Simulation summary

We ran HSE12 on CsRbSnI₆ in P4₂/mmc, No. 131 and found that its calculated E_gap is 0.9 eV. We ran r²SCAN on Zr₆Zn₇ in R3̄m, No. 166 and found that its density of states within about 0.4 eV of the Fermi energy is 0.851 states/eV per atom, its arithmetic mean of the Voigt and Reuss shear moduli is 57.11 GPa, its E_VRH is 145.7 GPa, its C11 is 186.9 GPa, its C12 is 71.63 GPa and its C13 is 68.11 GPa. We ran r2SCAN+D3(BJ) on carbon dioxide in Pbcn, No. 60 (-2.25% biaxial strain parallel to (100)) and found that its cell volume per atom is 14 Å³/atom. As measured, unstrained CO2 (Pa-3) has a volume of 14.82 Å³/atom (150 K, diffraction). When Bi₃S₃O₂ in I4/mmm, No. 139 (at p = 2 GPa) is calculated with rev-vdW-DF2, the calculated E_g^dir is 0.203 eV. We ran r²SCAN on Hf₅C₄O in R3̄m, No. 166 and found that its cell volume per atom is 12 Å³/atom. When Sr₂PtAuGa₁₂ in I4/mmm, No. 139 (+1% biaxial strain parallel to (100)) is calculated with HISS, the calculated E_gap is 0.0 eV. When Cr₅Al₂C₃ in R3̄m, No. 166 is calculated with r²SCAN, the density of states within about 0.2 eV of the Fermi energy is 0.804 states/eV per atom, the electron spin polarization in an energy window around E_F is 62.48 % and the maximum spin magnetic moment on a single atom is 2.078 μB. We ran r²SCAN on ScMn2 in Fd-3m (remark: doubtful: the run may have ended in a false, metastable or unconverged electronic or spin state) and found that its density of states within about 0.2 eV of the Fermi energy is 1.374 states/eV per atom, its electron spin polarization in an energy window around E_F is -17.94 % and its maximum spin magnetic moment on a single atom is 1.264 μB. When Ag₂PdAuSn₂ in P4/nmm, No. 129 is calculated with PET-OMat-S (machine-learned potential), the incompressibility is 81 GPa. When Pb₂AlTaO₆ in Fm3̄m, No. 225 is calculated with PBEsol, the C44 is 110.1 GPa, the 50th-percentile optical transition energy is 5.972 eV, the Hill-averaged Poisson ratio is 0.279, the longitudinal wave velocity of the polycrystalline aggregate is 5.665 km s⁻¹, the shear sound speed (polycrystalline) is 3.138 km s⁻¹ and the Debye characteristic temperature from elastic data is 454.5 K. When Ge₂RhSe₂Te₂ in C2/m, No. 12 is calculated with mBEEF, the density of states within about 0.2 eV of the Fermi energy is 0.361 states/eV per atom. We ran LDA on Sn₂P₃O₁₀ in Cm, No. 8 and found that its density of states within about 0.4 eV of the Fermi energy is 0.233 states/eV per atom.